Simulation summary

| Crystal | Space group | Case | experiment | Theory | Average volume per atom [A^3/atom] |
|---|---|---|---|---|---|
| WRu₄Ir | Amm2 | [100] axis strained uniaxially by -1.2% | - | DFT-PBEsol | 13.7 |
| Mo₃P | I-42m | [100] axis strained uniaxially by +0.8% | unstrained Mo3P (I-42m): volume 14.46 Å³/atom (173 K, diffraction) | DFT-PBEsol | 14.3 |